First-principles data

L10 CoPt (#123) | GW (G₀W₀@PBEsol) | near-Fermi-level density of states (DOS, window half-width ≈ 0.2 eV): 1.195 states/eV per atom | spin polarization around the Fermi energy: -71.13 %
Mg3HfTi2Ag6 (#65), +1% uniaxial strain along [100] | HISS | near-Fermi-level density of states (DOS, window half-width ≈ 0.4 eV): 0.389 states/eV per atom | spin polarization around the Fermi energy: 3.95 % | maximum local spin moment: 1.301 μB
Ba3CaTi4O10 (#139) | r2SCAN | calculated band gap Eg: 0.0 eV
NaHg2InS4 (#8) | r2SCAN | enthalpy of formation: -0.6 eV atom⁻¹
Pb3CdS4 (#31) | HSE06 | calculated minimum direct band gap: 1.071 eV
Co4PtNi (#187) | MS-B86bl | enthalpy of formation: 0.0 eV atom⁻¹
Ti2Pt3 (Cmcm) | PET-OMat-S (machine-learned potential) | enthalpy of formation: -0.9 eV atom⁻¹
ZrNi2Si2 (#139) | PBEsol | near-Fermi-level density of states (DOS, window half-width ≈ 0.2 eV): 0.592 states/eV per atom
Lu2AsTe (#187) | r2SCAN+SOC (remark: doubtful: it includes the strain energy of another functional's geometry) | enthalpy of formation: -1.5 eV atom⁻¹
TiV2MoO6 (R3) | vdW-DF2 (remark: doubtful) | net magnetic moment μ: 0.2 μ_B/atom
Co7Ni (#225) | WC | net magnetic moment μ: 1.5 μ_B/atom
Bi2Sb2Te3S3 (Pm) | r2SCAN+D3(BJ) (remark: doubtful: the gap is so narrow that the bands may be inverted) | harmonic mean of the directional hole effective masses: 0.171 m_e
SrCaSe4 (P4/mmm) | PBEsol | average volume per atom: 28 Å³/atom
tausonite (strontium titanium oxide), +2.4% biaxial strain in the (111) plane | SevenNet-l3i5 (machine-learned potential) | average volume per atom: 13 Å³/atom; vs expt.: unstrained SrTiO3 (Pm-3m): volume = 11.91 Å³/atom (diffraction)
Mn3Al2Si (#65) | r2SCAN (remark: doubtful: it relaxed to a cell whose proportions differ from the given one's by over 8%) | enthalpy of formation: -0.3 eV atom⁻¹
Pb3CdSSe3 (P4mm), +1% biaxial strain in the (001) plane, other dimensions held | r2SCAN | energy relative to the unstrained structure: 2.090 meV/atom | average in-plane normal stress (+ tensile, − compressive): 1.320 GPa
MgCuCl3 (#148) | PET-OMAD-S (machine-learned potential) | bulk elastic modulus: 16 GPa
AuCu I, +0.8% uniaxial strain along [110] | TPSS | near-Fermi-level density of states (DOS, window half-width ≈ 0.2 eV): 0.302 states/eV per atom | energy relative to the unstrained structure: 0.198 meV/atom | stress along the uniaxial loading direction (positive for tension): 0.681 GPa
TaMoPt8 (#65) | r2SCAN | calculated band gap Eg: 0.0 eV
Lu2SSe2 (C2) | PBEsol+D3(BJ) (remark: doubtful: it includes the strain energy of another functional's geometry) | enthalpy of formation: -1.9 eV atom⁻¹
RuCo2PdNi4 (#47) | PBEsol | average volume per atom: 11 Å³/atom
Ta4SnC2Se (P-6m2) | WC | near-Fermi-level density of states (DOS, window half-width ≈ 0.2 eV): 0.376 states/eV per atom
Pb3Cl4Br2 (P-3m1) | PBEsol | bulk elastic modulus: 40 GPa
Cr2OTeI2 (#59), at 1 GPa | rVV10 | average volume per atom: 23 Å³/atom
Hf3SnS7Se (#156) | rev-vdW-DF2 | threshold energy for strong absorption (10 per micrometer): 1.780 eV | 589 nm reflectivity: 40.38 % | n(589 nm): 4.013 | extinction coefficient κ (λ = 589 nm): 1.340 | n(193 nm): 2.302 | extinction coefficient κ (λ = 193 nm): 2.277
Ti2SiMoC4 (#156), -3% biaxial strain in the (0001) plane, other dimensions held | MACE-MPA-0 (machine-learned potential) | energy relative to the unstrained structure: 29.06 meV/atom | average in-plane normal stress (+ tensile, − compressive): -13.40 GPa
AgCuAl2S4 (#121), +1.5% biaxial strain in the (001) plane | HSE06 | average volume per atom: 20 Å³/atom
MgCdZnSe2S (#1), P1 order with 50% unlike pairs | SevenNet-l3i5 (machine-learned potential) | average volume per atom: 25 Å³/atom
cadmium selenide (CdSe) (#194) | r2SCAN | bulk elastic modulus: 70 GPa; vs expt.: CdSe (P63mc): bulk modulus = 53 GPa
Cd3SbI3 (#6) | LAK | calculated band gap Eg: 1.2 eV
Co4P4Se3S (#146), +1% biaxial strain in the (11-20) plane | HSE06 | calculated minimum direct band gap: 2.108 eV | energy relative to the unstrained structure: 2.875 meV/atom | average in-plane normal stress (+ tensile, − compressive): 3.361 GPa
B-type yttrium(III) oxide, at 20 GPa | DD-RSH-CAM | threshold energy for strong absorption (10 per micrometer): 7.933 eV | 589 nm reflectivity: 9.747 % | n(589 nm): 1.908 | extinction coefficient κ (λ = 589 nm): 0.000 | n(193 nm): 2.147 | extinction coefficient κ (λ = 193 nm): 0.000; vs expt.: Y2O3 (B, C2/m) at ambient pressure: refractive index = 1.97 (at 589 nm)